CaF2 (P-62m) was studied in HSE06 hybrid DFT, where its calculated band gap Eg equals 9.42 eV. Measurements on CaF2 (Fm-3m) find a band gap of 12.0 eV. GeTaF9 (R-3) was studied in HSE06 hybrid DFT, where its calculated band gap Eg equals 7.13 eV. V6O7 (R-3) was studied in r2SCAN meta-GGA, where its calculated band gap Eg equals 0.18 eV. InGaTe2 (R3m, no. 160) was studied in HSE06 hybrid DFT, where its calculated band gap Eg equals 0.87 eV. Sr7PtSn8O24 (P1) was studied in r2SCANh, where its calculated band gap Eg equals 2.54 eV. Within HSE06 hybrid DFT, TlAsS3 (Immm, no. 71) is found to have a calculated band gap Eg of 1.96 eV. Within r2SCAN meta-GGA, Er2Au (Pnma, no. 62) (remark: 4f levels left out) is found to have a calculated band gap Eg of 0.00 eV. Within HSE06 hybrid DFT, Ba3Hf2TaNbO12 (Cmmm, no. 65) is found to have a calculated band gap Eg of 4.21 eV. Ba3MgZn2O6 (P3112, no. 151) was studied in HSE06 hybrid DFT, where its calculated band gap Eg equals 4.21 eV. Within HSE06 hybrid DFT, NaAlSi2N4 (Pc, no. 7) is found to have a calculated band gap Eg of 4.77 eV. HfNb11N20 (Pm, no. 6) was studied in r2SCAN meta-GGA, where its calculated band gap Eg equals 0.00 eV. Ag14In6Ga7IrO28 (P-3, no. 147) was studied in r2SCANh, where its calculated band gap Eg equals 1.02 eV.